Computed values

Formula	Symmetry	Functional	Result	measured
MgHgS2	Cm	r2SCAN + spin-orbit coupling	valence-band spin splitting Δ_v 15 meV; linear spin-splitting coefficient for holes 0.49 eV Å; conduction band spin-splitting energy 0.00 meV; spin-splitting coefficient α_CB 0.09 eV Å	-
MgGaON	Pca21	DFT-r2SCAN	mean Bader charge on magnesium atoms 1.72 e; mean Bader charge on gallium atoms 1.68 e; mean Bader charge on oxygen atoms -1.62 e; mean Bader charge on nitrogen atoms -1.79 e	-
rhombohedral SnHf2C	#160	DFT-r2SCAN	rigidity modulus 97.0 GPa; Young's modulus 238 GPa; negative ratio of transverse to axial strain 0.23; density 11.7 g/cm^3; bulk modulus under hydrostatic loading 146 GPa; A^U 0.06	SnHf2C (MAX 211): bulk modulus = 169 GPa (anvil cell compression); SnHf2C (P63/mmc): Young's modulus = 237 GPa, density = 11.8 g/cm³
Fe3TiSn2(PO4)6	R3	DFT-HSE06	calculated band gap 1.31 eV	-
orthorhombic GaZn3Au2	#26	DFT-r2SCAN	density of states at the Fermi level 0.27 per eV per atom	-
Pm2TbIn3Te6	C2/m	r2SCAN+rVV10	volume 34.1 Å^3/atom	-
tetragonal CmOAt	#129	r2SCAN+rVV10	VB1–VB2 splitting in the spin channel of the VBM 0.21 eV	-
Sr2Pt3AuGe4	P-4m2	DFT-r2SCAN	resistivity × MFP, worst axis 43.8 ×10⁻¹⁶ Ω m²	-
Y4Ni3Rh	Pmm2	DFT-r2SCAN	density of states at the Fermi level 0.70 per eV per atom	-
tetragonal SnBa2Te2F2	#115	r2SCAN+rVV10	barium 5p occupation number per atom 6.0; centroid of the occupied Ba 5p PDOS (E_VBM = 0) -13.16 eV; tin 5s occupation number per atom 2.0; centroid of the occupied Sn 5s PDOS (E_VBM = 0) -5.87 eV; tin 5p occupation number per atom 1.8; centroid of the occupied Sn 5p PDOS (E_VBM = 0) -3.21 eV	-
Rb2Na3CuAs2	P63/mmc	r2SCAN+rVV10 shifted to the HSE06 gap	calculated absorption onset relative to the band gap 0.65 eV; direct absorption onset at α = 10 μm⁻¹ 2.19 eV; ideal PCE at 0.5 μm absorber thickness (direct transitions only) 17.6 %	-
KRhF6	R-3m	r2SCAN shifted to the HSE06 gap	static index of refraction (electronic only) 1.78; electronic contribution to the dielectric constant 3.18; 589 nm refractive index 2.66; long-wavelength birefringence 0.096; double refraction for 589 nm light 2.022; direct absorption onset at α = 1 μm⁻¹ 2.09 eV	-
orthorhombic MnBi2SbO8	#65	r2SCAN+U	resistivity × MFP, worst axis 80.2 ×10⁻¹⁶ Ω m²	-
inverse spinel Fe2MgO4	#91	r2SCAN+U	electron DOS mass m_de 3.2 m₀; effective conduction band density of states (300 K) 1.5e+20 per cm³; CB1–CB2 separation within the CBM spin channel 0.06 eV; opposite-spin CB edge relative to the overall CB minimum 0.31 eV; valence-band hole effective mass 4.3 m₀; density of states effective mass of holes 4.1 m₀	-
monoclinic PbSr2F8	#8	DFT-r2SCAN	avg. Bader vol. (Sr) 16.2 Å^3; avg. Bader vol. (Pb) 12.3 Å^3; avg. Bader vol. (F) 13.2 Å^3	-
monoclinic HfY15O24	#5	DFT-r2SCAN	avg. Bader vol. (Y) 13.2 Å^3; avg. Bader vol. (Hf) 10.7 Å^3; avg. Bader vol. (O) 16.0 Å^3	-